{"formula": "YZn2Al2", "sg": "I4/mmm", "xc": "DFT-LDA", "atomic volume [Å³/atom]": 17.2}
{"formula": "palmierite-type Ba₃Nb₂O₈", "sg": "R-3m", "xc": "PET-OMAD-S (machine-learned potential)", "atomic volume [Å³/atom]": 17.1, "experimental value": "volume 17.29 Å³/atom (diffraction)"}
{"formula": "Ca₂CuZn₆", "sg": "P-3m1", "xc": "SevenNet-l3i5 (machine-learned potential)", "atomic volume [Å³/atom]": 18.6}
{"formula": "WBiO₄", "sg": "Pnc2", "xc": "HSE12s", "atomic volume [Å³/atom]": 14.7}
{"formula": "BaCuInSn₂", "sg": "Imm2", "xc": "GAM", "atomic volume [Å³/atom]": 28.7}
{"formula": "NaSbSe₂", "sg": "R-3m", "case": "+0.75% biaxial strain in the (11-20) plane", "xc": "PBEsol+D3(BJ)", "atomic volume [Å³/atom]": 24.8}
{"formula": "TaWSi₂As₂", "sg": "P4mm", "xc": "WC", "atomic volume [Å³/atom]": 15.6}
{"formula": "ScTeSe", "sg": "P1", "xc": "PET-OMat-S (machine-learned potential)", "atomic volume [Å³/atom]": 24.5}
{"formula": "Sr₂YAgF₈", "sg": "I4/mmm", "xc": "DFT (PBEsol)", "atomic volume [Å³/atom]": 15.0}
{"formula": "Mg₅S₂Se₃", "sg": "Imm2", "xc": "r2SCAN meta-GGA", "atomic volume [Å³/atom]": 24.8}
{"formula": "CdN₆", "sg": "C2", "xc": "DFT (PBEsol)", "atomic volume [Å³/atom]": 14.6}
{"formula": "Pt₃Cu₂Ga", "sg": "P2/m", "xc": "HSE06 hybrid DFT", "atomic volume [Å³/atom]": 13.8}